Computed values

| crystal | symmetry | case | measured | theory | remark | calculated E_gap [eV] |
|---|---|---|---|---|---|---|
| tetragonal Zn2Pb2SeTe3 | P-4m2, #115 | - | - | DFT-HSE06 | - | 0.59 |
| CsRbPtH4 | I-4m2 | -1% uniaxial strain along [100] | - | rVV10 | - | 2.18 |
| tetragonal Rb2SCl4 | I4/mmm, #139 | - | - | AM05 | - | 2.23 |
| rhombohedral Ge2MnTe4 | R-3m, #166 | - | - | vdW-DF-cx | - | 0.00 |
| tetragonal InCd2KS4 | I-42m, #121 | - | - | revM06 | - | 3.73 |
| cubic InFeCe3 | Pm-3m, #221 | - | - | DFT-HSE06 | - | 0.00 |
| In3Y4BN8 | P3m1 | at 2.5 GPa | - | DFT-PBEsol | - | 0.24 |
| cubic Ru2TiSi | Fm-3m, #225 | +0.5% axial strain in the [110] direction | unstrained Ru2TiSi (Fm-3m): band gap 0.24 eV (polycrystal) | DFT-r2SCAN | doubtful: the gap is so narrow that the bands may be crossed or inverted | 0.10 |
| orthorhombic PtWGe | Pnma, #62 | - | - | DFT-HSE06 | - | 0.00 |
| Na2SnTe3 | Cmc21 | - | - | DFT-PBEsol | - | 0.96 |
| tetragonal AlIr2Ta2 | P4/mbm, #127 | - | - | r²SCAN+rVV10 | - | 0.00 |
| trigonal GaInAs2 | P3m1, #156 | ε_biax = +2.4% in the (10-10) plane | Ga0.5In0.5As (alloy): band gap 0.8 eV (polycrystal, 100 K, direct, n = 5e16 to 2.5e18 cm-3, photoconductivity) | DFT (LDA) | - | 0.00 |
| tetragonal BiInBa2O6 | P4/mmm, #123 | P4/mmm ordering, 67% unlike pairs | - | DFT-r2SCAN | doubtful | 0.00 |
| orthorhombic MoCa2SrN4 | Pmn2_1, #31 | - | - | DFT-HSE06 | - | 3.71 |
| trigonal Cs3ClBr2 | P-3m1, #164 | - | - | DFT-PBEsol | - | 4.44 |
| TiCo5Al4 | P4/mmm | +3% uniaxial strain along [110], other dimensions held | - | DFT-r2SCAN | - | 0.00 |